DFT results

At the GGA-PBEsol level, Ge3Si4C7 (R3m) shows a polycrystalline transverse sound velocity of 6.157 km/s and a θ_D from elastic constants of 908.1 K. At the MACE-MPA-0+D3(BJ) (machine-learned potential) level, As4Se3 (R-3m) (external pressure of 4.5 GPa) shows a V/N of 20.7 A^3/atom. According to r²SCAN, FeGeO3 (Pmma) has a calculated energy band gap of 0.00 eV. At the PET-OMat-S (machine-learned potential) level, Y2K2SeS3 (Cm) shows an incompressibility of 40 GPa. According to GGA-PBEsol, MgCdZnSe2S (C2) has a low-frequency dielectric constant of 9.2. According to rVV10, zirconium bromide (ZrBr4) (P2/c) has a formation enthalpy of -1.70 eV per atom. In experiments on ZrBr4 (cubic, Pa-3), the formation enthalpy is -759.8 kJ/mol (298 K). According to r²SCAN, Y2AlSi2 (Immm) has a DOS within ~0.2 eV of E_F of 0.453 states/eV per atom, a Drude plasma energy ħω_p averaged over directions of 4.061 eV and a direction-averaged ρλ of 17.02 10⁻¹⁶ Ω m². At the r²SCAN level, gallium aluminum arsenide (GaAl2As3) (I-4m2) (biaxial ε_∥ = +2.4%, (110) plane) shows a unit-cell parameter a of 4.020 Å, a lattice parameter c of 17.40 Å, a theoretical density of 4.120 g/cm³, a nearest-neighbor distance averaged over all atoms of 2.477 Å, a minimum first-shell coordination distance d_min of Ga of 2.480 Å and a distance from gallium to the furthest atom in its first coordination sphere of 2.480 Å. According to PET-OMAD-S (machine-learned potential), Ca2AuBi (Fm-3m) (remark: without LO-TO splitting) has a highest phonon wavenumber at q = 0 (without LO–TO splitting) of 177 1/cm. According to DFT-LDA, CaMg2Au2 (I4/mmm) has a DOS within ~0.2 eV of E_F of 0.451 states/eV per atom. According to HISS, TaPd (P4/nmm) (+1.6% uniaxial strain along [100], other dimensions held) has a DOS within ~0.2 eV of E_F of 0.335 states/eV per atom, a mean carrier speed at the Fermi energy of 6.402 10⁵ m/s, a strain energy of 4.097 meV per atom and a uniaxial stress (tension positive) of 5.004 GPa. According to PET-OMat-S (machine-learned potential), yttrium gold aluminum silicide (Y3AuAl3Si2) (P-62m) has an elastic stiffness constant C44 of 67.45 GPa, a Hill-averaged Poisson ratio of 0.282, a longitudinal sound velocity v_l (polycrystalline) of 5.239 km/s, a polycrystalline transverse sound velocity of 2.886 km/s and a θ_D from elastic constants of 353.4 K. At the r2SCAN+SOC level, tantalum zirconium vanadium nitride (Ta3ZrVN5) (P3m1) (with the lattice vectors of Ta3NbVN5) shows a DOS within ~0.2 eV of E_F of 0.212 states/eV per atom. At the r2SCAN+D3(BJ) level, 2H-SnS2 ((10-10) in-plane biaxial strain of +1.6%, no out-of-plane cell relaxation) shows a calculated energy band gap of 1.69 eV. Measurements on SnS2 (P-3m1) find a band gap of 2.1 eV (n-type). According to HSE, Bi3GaAl2Rb3H3 (R3) (+1% uniaxial deformation along [1-100]) has a V/N of 28.4 A^3/atom. According to GGA-PBEsol, ordered Sr0.5Ca0.5Cl (R-3m) has a calculated energy band gap of 0.00 eV. At the G0W0+BSE level, NaBO2 (Cc) shows an exciton binding energy (lowest direct state) of 1.486 eV, a lowest dipole-allowed exciton energy of 5.784 eV and a real part of the complex refractive index at 589 nm with excitonic effects of 1.506. As measured, NaBO2 (R-3c) has a refractive index of 1.57 (at 589 nm, middle principal value). At the HISS level, In2AlP3 (P3m1) shows a calculated energy band gap of 2.39 eV. According to GGA-PBEsol, intermetallic Pt6CdAg3 (Pm) (biaxial ε_∥ = +0.75%, (010) plane) has a DOS within ~0.2 eV of E_F of 0.633 states/eV per atom, a strain energy of 1.994 meV per atom and a ⟨σ_∥⟩ (tension positive) of 2.575 GPa. At the HSE level, intermetallic Hf3AgGa2 (P4/mmm) (remark: without LO-TO splitting) shows a highest phonon wavenumber at q = 0 (without LO–TO splitting) of 200 1/cm. According to MACE-MPA-0 (machine-learned potential), intermetallic Hf2NbRh6Zn3 (Immm) (-0.75% uniaxial deformation along [010]) (remark: without LO-TO splitting) has a highest phonon wavenumber at q = 0 (without LO–TO splitting) of 205 1/cm. According to r2SCAN+SOC, ScGeS (P4/nmm) (on the lattice of YGeS) has a calculated energy band gap of 0.00 eV. At the DFT-LDA level, cadmium mercury selenide (Cd5HgSe6) (P31m) (remark: doubtful: it includes the strain energy of another functional's geometry) shows a formation enthalpy of -0.46 eV per atom. According to HSE06+D3(BJ), Hf3S2Se3Te (P3m1) (biaxial ε_∥ = -2.4%, (0001) plane) has a V/N of 22.7 A^3/atom. At the Stillinger-Weber (force field) level, mercury zinc sulfide (HgZn2S3) (P63mc) shows a wavenumber of the lowest-lying optical phonon at the Brillouin zone centre (negative if imaginary) of 28.92 1/cm. At the HSE06+BSE level, cesium gold hydride (CsAuH3) (I4/mmm) shows an exciton binding energy (lowest direct state) of 0.606 eV, a lowest dipole-allowed exciton energy of 3.108 eV and a real part of the complex refractive index at 589 nm with excitonic effects of 2.471. At the GGA-PBEsol level, Hf2CuAl (Pmmm) (remark: without LO-TO splitting) shows a highest phonon wavenumber at q = 0 (without LO–TO splitting) of 311 1/cm. According to optB86b-vdW, ZnNiCoFeN (Pmmm) has a DOS within ~0.4 eV of E_F of 0.986 states/eV per atom, a spin polarization around the Fermi energy of -40.29 % and a maximum local spin moment of 1.996 μB. At the DFT-LDA level, InSbS3 (Pmn21) (with the lattice vectors of BiSbS3) (remark: doubtful: a control may not isolate what it is meant to, or may not be quite as described) shows a calculated energy band gap of 0.70 eV. According to r²SCAN, barium nitride (BaN2) (C2/c) has a V/N of 18.5 A^3/atom. When it is measured, the volume is 18.39 Å³/atom (295 K, diffraction). According to GGA-PBEsol, intermetallic Ta2HfW5 (Pmm2) has a calculated energy band gap of 0.00 eV. At the HSE level, CrW2 (C2/m) shows a calculated energy band gap of 0.00 eV.